{"compound": "ULu2O6", "space_group": "No. 13", "method": "r2SCAN", "incompressibility [GPa]": 163}
{"compound": "PdNiSi", "space_group": "No. 189", "method": "r2SCAN", "incompressibility [GPa]": 205}
{"compound": "Rh5BaSb3", "space_group": "No. 63", "method": "r2SCAN", "incompressibility [GPa]": 127}
{"compound": "Cu3Ti3O", "space_group": "No. 227", "method": "r2SCAN", "incompressibility [GPa]": 167}
{"compound": "IrPt3Ag2Se8", "space_group": "No. 166", "method": "r2SCAN+rVV10", "incompressibility [GPa]": 94}
{"compound": "MgNbOF5·4H2O", "space_group": "P21", "method": "r2SCAN+U+rVV10", "incompressibility [GPa]": 21}
{"compound": "CoZr2Si2", "space_group": "No. 12", "method": "r2SCAN+rVV10", "incompressibility [GPa]": 163}
{"compound": "Hg(C5H3N6)2·2H2O", "space_group": "P21/c", "method": "r2SCAN+rVV10", "incompressibility [GPa]": 19}
{"compound": "Sn6HgLu3", "space_group": "No. 65", "method": "r2SCAN+rVV10", "incompressibility [GPa]": 71}
{"compound": "Tl2Y", "space_group": "No. 65", "method": "r2SCAN", "incompressibility [GPa]": 56}
{"compound": "Zn12Ca2Li5", "space_group": "No. 166", "method": "r2SCAN+rVV10", "incompressibility [GPa]": 57}
{"compound": "FeMnY2O6", "space_group": "No. 14", "method": "r2SCAN+U", "incompressibility [GPa]": 179}
{"compound": "ZrAl31Bi16Sb16", "space_group": "C2", "method": "r2SCAN+rVV10", "incompressibility [GPa]": 51}
{"compound": "Ti3CaO", "space_group": "No. 63", "method": "r2SCAN", "incompressibility [GPa]": 70}
{"compound": "Heusler InZrNi2", "method": "r2SCAN+rVV10", "incompressibility [GPa]": 159}
{"compound": "chalcostibite copper antimony disulphide", "method": "r2SCAN+D4", "incompressibility [GPa]": 54, "observed": "bulk modulus 49 GPa (single crystal, synchrotron single-crystal XRD in neon)"}